DFT results

The (111) surface of Ca2Rh (Fm-3m) (3.9 Å film) was studied in MS0, where its workfunction equals 2.66 eV.

Rb4PtAsP (C2/m) was studied in MACE-MPA-0 (machine-learned potential), where its volume equals 40.3 Å³/atom.

A (010) film of Co2Pt2NiAl (about 7 Å thick (on the ordered crystal's own axes), with Fe for the outermost Al) was studied in HSE06 hybrid DFT, where its workfunction equals 4.48 eV.

Mg$_3$IrCu (Cmcm, #63) was studied in DFT (PBEsol), where its lowest Γ-point phonon frequency excluding acoustic modes (imaginary reported as negative) equals 41.68 1/cm.

MnAu$_6$Ag$_2$ (C2/m, #12) was studied in DFT (PBEsol), where its volume equals 16.6 Å³/atom.

The point defect P$_\text{O}$ in cubic perovskite barium zirconate (16.7% P) was studied in DFT (PBEsol), where its calculated maximum bandgap in the neighbourhood of the Fermi energy equals 0.823 eV and its calculated HOMO-LUMO energy gap ΔE$_{HL}$ equals 0.000 eV. As measured, undoped BaZrO3 (Pm-3m) has a band gap of 5.02 eV (powder, diffuse reflectance).

The point defect As$_\text{N}$ in ordered Sc$_{1.5}$Al$_{0.5}$N (P6$_3$/mmc, #194) (1 in 16) was studied in r2SCAN meta-GGA, where its density of states within about 0.4 eV of the Fermi energy equals 0.327 states/eV per atom.

Within DFT (PBEsol), the point defect C$_\text{i}^{0}$ in Ba$_8$Bi$_5$Te (I$\bar{4}$, #82) (28-atom cell, from the pure elements) is found to have a defect formation energy of 3.24 eV.